Compound, Symmetry, Case, Theory, Remark, Result, experiment
Be3Cd12As2Se13, No. 1, close pair, OFR2, doubtful: it includes the strain energy of another functional's geometry, interaction energy of the pair (negative for attraction) -0.973 eV, -
ScIn3AlN5, No. 44, "(100) face, 3.4 Å film", HSE03, -, calculated band gap 1.8 eV, -
Nb5Te4, No. 87, "vanadium atom occupying a niobium lattice site (7-fold site), 1 in 15", HSE06, -, density of states within about 0.4 eV of the Fermi level 0.461 states/eV per atom, -
Al4C3, No. 12, -, PBEsol, doubtful: it relaxed to a cell whose proportions differ from the given one's by over 8%, onset of strong absorption (10 per μm) 3.252 eV; reflectance at 589 nm 27.00 %; refractive index at 589 nm 3.163; extinction coefficient at 589 nm 0.011; refractive index at 193 nm 2.379; extinction coefficient at 193 nm 2.016, "Al4C3 (phase not stated): refractive index 2.7 (at 589 nm, hexagonal)"
Ti2CAs, No. 166, "(11-20) face, 4.8 Å film", PBEsol, -, calculated band gap 0.0 eV, -
Sr2GeO4, I4/mmm, -, rigid-ion Morse (force field), -, volume 13 Å³/atom, -
CdSn5Te2S4, No. 12, -, LDA, -, calculated band gap 0.0 eV, -
HfTi5V2N4, No. 6, "N_i^0, 36-atom cell", r²SCAN, -, largest shift of a host atom 0.132 Å, -
Zr6GeSb2, No. 189, -, r2SCAN-L, -, calculated band gap 0.0 eV, -
Y4ZrN5, I4/m, "neutral Y vacancy, 30-atom cell, from the pure elements", MACE-MPA-0 (machine-learned potential), -, defect formation energy 4.8 eV, -
V3CrMn, No. 15, "Cu_Mn, 1 in 6", HSE06, -, density of states within about 0.4 eV of the Fermi level 0.443 states/eV per atom, -
Y2ScAg, P4/mmm, "(110) surface, 9.9 Å film", r²SCAN, -, mean distance to the nearest neighbour 3.072 Å; distance between the film's outermost nuclei 7.344 Å; shortest distance between two atoms 3.012 Å, -
TiV3O8, No. 71, -, r²SCAN, -, density of states within about 0.4 eV of the Fermi level 0.432 states/eV per atom; spin polarisation near the Fermi level 99.72 %; largest spin moment on one atom 1.106 μB; energy of mixing from VO2 and TiO2 in the Pnnm structure 21.01 meV/atom, -
anticotunnite Li2O, -, "(001) face, 11.7 Å film", HSE06, -, calculated band gap 3.9 eV, bulk Li2O (Fm-3m): optical gap 6.6 eV (optical absorption)
CuZn2BSe4, No. 5, -, r²SCAN, -, lattice constant a 7.674 Å; lattice constant b 10.72 Å; lattice constant c 5.426 Å; density 5.481 g/cm³; mean distance to the nearest neighbour 2.220 Å; mean distance from Zn to its 4 nearest neighbours 2.461 Å, -
BeCu2Br4, No. 121, "(100) face, 8.4 Å film", r²SCAN, -, ionization energy 5.8 eV, -